DFT results

With DFT (r2SCAN), we obtain for strontium metaplumbate (SrPbO3) [R-3c] an average volume per atom of 15 A^3/atom. When SrPbO3 (Pnma) is measured, the volume is 14.54 Å³/atom (diffraction).
With DFT (PBEsol), we obtain for MnCoNi2B4 [Pm] a heat of formation of -0.4 eV/atom.
Calculations on Mn3Al2Sn [Cmmm] with HSEsol yield a net spin moment of 1.6 μB per atom.
Calculations on LiSnH [P21/m] with BEEF-vdW yield an average volume per atom of 18 A^3/atom.
Calculations on BaHfAsPO8 [Cm] (+0.8% biaxial strain in the (100) plane) with DFT (PBEsol) (remark: doubtful) yield a directionally averaged hole effective mass (harmonic mean) of 3.808 m_e.
Calculations on MgHf4InC2 [P-6m2] with v2-sregTM yield an average DOS within approximately ±0.2 eV of the Fermi level of 0.491 states/eV per atom.
Calculations on MoFe7 [P-6m2] with DFT (r2SCAN) (remark: doubtful: it relaxed to a cell whose proportions differ from the given one's by over 8%) yield a frequency of the lowest Γ-point optical mode (negative values denote imaginary frequencies) of -102.8 cm-1.
Calculations on NaCo4F13 [I-4] with PBE+U yield an a-axis lattice constant of 9.347 angstrom and a length of lattice vector c of 4.833 angstrom.